crystal; space group; system; functional; remark; result; lab value
Zn2Ge3O8; -; (100) film, about 10 Å thick (on the ordered crystal's own axes), with Cd for the outermost Zn; PBEsol; -; "mean distance to the closest neighbouring atom 1.896 Å; thickness excluding van der Waals radii 8.465 Å; dNN between a substituted site and the rest of the film 2.036 Å"; -
strontium digermanide (SrGe2); R-3m, rhombohedral; substitutional Sn impurity at the Ge site (site 1 of 2), 1/16 substitution; r2SCAN; -; ΔE_sub 0.00 eV; -
Al4Te3SSe2; Cm; -; r2SCAN; -; "calculated density 3.549 g/cm³; mean distance to the closest neighbouring atom 2.421 Å; unit-cell parameter a 13.29 Å; lattice constant b 7.421 Å; c-axis lattice parameter 7.340 Å; β (conventional cell) 118.4 °"; -
Pb3SeTe2; Pmmn; (100) surface, 4.5 Å film; HSE03; -; calculated smallest direct gap 1.572 eV; -
LaRuIn4; Pmma, orthorhombic; -; PET-OMat-S (machine-learned potential); without LO-TO splitting; maximum zone-center phonon frequency (no LO-TO splitting) 244 cm^-1; -
CuRhF6; R-3, rhombohedral; -; PBEsol+SOC; -; "maximum atom-resolved spin moment 0.787 μB; largest orbital moment magnitude on any atom 0.086 μB"; -
Ti2TaFe; P4/mmm, tetragonal; (110) surface plane, film 8.4 angstroms in thickness; r2SCAN+rVV10; -; work function 4.44 eV; -
NiAlP; F-43m, cubic; (110) surface plane, film 3.8 angstroms in thickness; HSE06; -; density of electronic states g(E) within roughly 0.2 eV on either side of the Fermi level 0.211 states/eV per atom; -
KRh2As2; I4/mmm, tetragonal; (101) surface plane, film 11.4 angstroms in thickness; r2SCAN; -; surface energy σ 0.94 J/m^2; -
Cu2SnS3; Cmc21; (100) surface, 11.4 Å film; HSEsol; -; calculated band gap 1.21 eV; -
Th3P4-type Np3As4; I-43d, cubic; substitutional Sb impurity at the As site, 1/16 substitution; AM05; -; "density of electronic states g(E) within roughly 0.4 eV on either side of the Fermi level 2.591 states/eV per atom; spin polarisation of the electronic states near the Fermi level 86.59 %; net magnetic moment of the simulation cell (spin only) 36.81 μB; maximum atom-resolved spin moment 3.168 μB"; -
IrRhCo2Al4; P4/mmm; -; BEEF-vdW; -; "density of electronic states g(E) within roughly 0.4 eV on either side of the Fermi level 0.352 states/eV per atom; spin polarisation of the electronic states near the Fermi level 14.34 %; maximum atom-resolved spin moment 0.462 μB; formation energy referenced to the P4/mmm phases of RhCoAl2 and IrCoAl2 2.404 meV atom⁻¹"; -
BaVAsO6; P312, trigonal; (11-20) surface plane, film 10.0 angstroms in thickness; HISS; doubtful: it includes the strain energy of another functional's geometry; surface energy σ 0.11 J/m^2; -
ordered Ge0.2Si0.8; I41/amd, tetragonal; (001) surface plane, film thickness: 13.7 Å, termination: H; PBEsol; -; EA 4.03 eV; -
RhZn2Ga; P21/m, monoclinic; (010) surface plane, film 6.2 angstroms in thickness; TM; doubtful: it includes the strain energy of another functional's geometry; surface energy σ 1.65 J/m^2; -
In2Ga6N7Sb; Pm; neutral Ga-on-In antisite (2-fold site), 32-atom cell, from the pure elements; PET-MAD-S 1.6 (machine-learned potential); -; ΔEf -0.12 eV; -
MgY2Pd3Al4; P-4m2, tetragonal; neutral interstitial Kr, calculated in a cell of 30 atoms; rMS-RPBEl; -; density of electronic states g(E) within roughly 0.4 eV on either side of the Fermi level 0.491 states/eV per atom; -
MgPd2Sb; Fm-3m, cubic; (110) surface plane, film 4.6 angstroms in thickness; HSE03+SOC; -; density of electronic states g(E) within roughly 0.2 eV on either side of the Fermi level 0.388 states/eV per atom; -
Al5P2As2Sb; Cm, monoclinic; (010) surface plane, film 4.0 angstroms in thickness; optB86b-vdW; doubtful: it includes the strain energy of another functional's geometry; surface energy σ 0.76 J/m^2; -
Cr3Fe2Al6; Immm, orthorhombic; -; r2SCAN; -; calculated band gap 0.00 eV; -
Hf6In2N; Fm-3m, cubic; neutral Hf vacancy defect, vs. pure elements, 36 atoms/cell; HSE06; doubtful: it includes the strain energy of another functional's geometry; ΔEf 2.10 eV; -
BaCaPt2Ga2; P-3m1, trigonal; neutral Ca-on-Ga antisite, calculated in a cell of 24 atoms; PBEsol; -; density of electronic states g(E) within roughly 0.4 eV on either side of the Fermi level 0.595 states/eV per atom; -
BSF; Amm2, orthorhombic; substitutional Br impurity at the S site, 1/8 substitution; r2SCAN+D3(BJ); doubtful: the moment doesn't fit the electron count, so bands are partly filled on this k-mesh; "net magnetic moment of the simulation cell (spin only) 0.683 μB; maximum atom-resolved spin moment 0.051 μB"; -
WSSe; Pmma; -; TASK; -; calculated band gap 1.25 eV; WSSe (P3m1): optical gap = 1.9 eV (film, 1 layer, 0 K, photoluminescence)